PET-OMAD-S+D3(BJ) (machine-learned potential) gives tetragonal ordered AlP0.5Sb0.5 (P-4m2, tetragonal) (at 1 GPa) a Tr(κL)/3 at 300 K of 29.10 W/(m K), a lattice contribution to the thermal conductivity normal to the c axis at 300 K of 31.04 W/(m K), a c-axis phonon thermal conductivity κph at T = 300 K of 25.23 W/(m K) and an isotropic average of the lattice thermal conductivity tensor at 300 K in the absence of isotopic disorder of 29.62 W/(m K). AM05+U gives tetragonal ordered Mg0.5Zn0.5O (P4/mmm, tetragonal) a me* of 0.26 m_0. GLLB-SC predicts that rock-salt CsF ((001) in-plane biaxial strain of -1%) (remark: doubtful) has a harmonic mean of the directional hole effective masses of 2.209 m_0. PET-OMat-S (machine-learned potential) gives zinc-blende ZnSe (F-43m) (-2.4% uniaxial strain along [001], other dimensions held) a strain energy of 3.344 meV atom⁻¹ and a σ (uniaxial, tension positive) of -1.921 GPa. PBEsol predicts that tetragonal ScCu2 (I4/mmm, tetragonal) has an electronic density of states near the Fermi level (within about 0.2 eV) of 0.385 states/eV per atom, a mean carrier speed at the Fermi energy of 5.022 10⁵ m/s, a Hill shear modulus of 47.90 GPa, an E_Hill of 126.1 GPa, a single-crystal elastic constant C11 of 143.0 GPa and a single-crystal elastic constant C12 of 105.6 GPa. r²SCAN gives Ruddlesden-Popper Ba2SnO4 (I4/mmm, tetragonal) a me* of 0.40 m_0. PBEsol gives rhombohedral TaSiB2 (R-3m, rhombohedral) a V/N of 11 Å³ per atom. r²SCAN predicts that hcp Ti has an electronic density of states near the Fermi level (within about 0.2 eV) of 0.903 states/eV per atom and a mean carrier speed at the Fermi energy of 2.949 10⁵ m/s. LDA gives trigonal TiW2 (P-3m1, trigonal) a V/N of 15 Å³ per atom. As measured, unstrained GaAs (F-43m) has a volume of 22.59 Å³/atom (diffraction). GFN1-xTB (tight binding) predicts that zinc-blende GaAs (F-43m) (-2.4% uniaxial strain along [110]) has a V/N of 24 Å³ per atom. PBE0@PBE gives cristobalite-type BAsO4 (I-4) a calculated minimum direct energy gap of 7.479 eV. PBEsol predicts that SrMg2Sb2 (C2/m) has an elastic Debye temperature θD of 268.3 K. MEAM (force field) predicts that orthorhombic Li5Mg3 (Cmmm, orthorhombic) has an elastic Debye temperature θD of 383.8 K. PW91 gives NaIn2 (P63/mmc) a calculated electronic band gap of 0.0 eV. r²SCAN gives orthorhombic TiMoN2 (Imm2, orthorhombic) ((001) in-plane biaxial strain of -0.8%) an a of 2.779 Å, a unit cell dimension b of 2.789 Å, a length of lattice vector c of 10.01 Å, a ρ_calc of 7.359 g/cm3, a mean nearest-neighbour (NN) spacing of 2.140 Å and a smallest first-neighbour distance of titanium of 2.127 Å. non-SCC DFTB (tight binding) predicts that cubic BN ((111) in-plane biaxial strain of -1%) has a me* of 0.50 m_0. r2SCAN+rVV10 predicts that TiTa2Ru3 (P4/mmm) has an electronic density of states near the Fermi level (within about 0.2 eV) of 0.875 states/eV per atom. r²SCAN predicts that C15 HfW2 (uniaxial strain ε = +1% along [111]) has an electron-phonon resistivity at 300 K of 11 uOhm cm. HSE03 gives half-Heusler LuPtSb a calculated minimum direct energy gap of 0.430 eV. PBEsol+D3(BJ) predicts that ZnO (F-43m) (-3% uniaxial strain along [111]) has a strain energy of 4.230 meV atom⁻¹ and a σ (uniaxial, tension positive) of -4.366 GPa. PBEsol gives Zr3CN2 (I4/mmm) a compression modulus of 258 GPa. PBEsol gives matlockite (PbFCl) (P4/nmm, tetragonal) a single-crystal elastic constant C33 of 70.81 GPa, a single-crystal elastic constant C44 of 20.74 GPa, a Hill-averaged Poisson ratio of 0.336, a vL (polycrystal) of 3.425 km/s, an aggregate shear-wave velocity VS of 1.702 km/s and an elastic Debye temperature θD of 210.3 K. r2SCAN+SOC gives hexagonal TiTaCu2 (P-6m2, hexagonal) an electronic density of states near the Fermi level (within about 0.2 eV) of 0.968 states/eV per atom. PBE+SOC predicts that hcp Hf (P63/mmc, hexagonal) (shear strain of +3% between the [0001] and [11-20] directions) has an electronic density of states near the Fermi level (within about 0.2 eV) of 0.812 states/eV per atom and a mean carrier speed at the Fermi energy of 3.703 10⁵ m/s. RPBE gives cubic Li3Au (Fm-3m, cubic) an electronic density of states near the Fermi level (within about 0.2 eV) of 0.338 states/eV per atom and a mean carrier speed at the Fermi energy of 7.236 10⁵ m/s. PBEsol predicts that AlB2-type TaB2 has a single-crystal elastic constant C13 of 211.4 GPa, a single-crystal elastic constant C33 of 485.1 GPa, a single-crystal elastic constant C44 of 227.3 GPa, a Hill-averaged Poisson ratio of 0.225, a vL (polycrystal) of 7.002 km/s and an aggregate shear-wave velocity VS of 4.172 km/s. PET-OMat-S+D3(BJ) (machine-learned potential) predicts that cubic BAs (F-43m) (+3% biaxial strain in the (001) plane) has a strain energy of 20.82 meV atom⁻¹ and a mean in-plane normal stress in the tension-positive convention of 7.885 GPa. PET-OMAD-S (machine-learned potential) gives tetragonal ordered Cd0.5Zn0.5Se (P-4m2, tetragonal) (remark: without LO-TO splitting) an ω_max(Γ) of 201 cm⁻¹. PET-MAD-S 1.6 (machine-learned potential) predicts that trigonal ScInAlN3 (P3m1, trigonal) has a compression modulus of 217 GPa. Measurements on BaSe (Fm-3m) find a volume of 35.94 Å³/atom (diffraction). PET-OMat-S (machine-learned potential) gives rock-salt BaSe (Fm-3m, cubic) a V/N of 37 Å³ per atom. In the lab, K2S (Fm-3m) shows a volume of 33.65 Å³/atom (diffraction). PBEsol gives antifluorite K2S a V/N of 33 Å³ per atom. PBEsol predicts that tetragonal NiCuAl2 (P4/mmm, tetragonal) (remark: without LO-TO splitting) has an ω_max(Γ) of 356 cm⁻¹.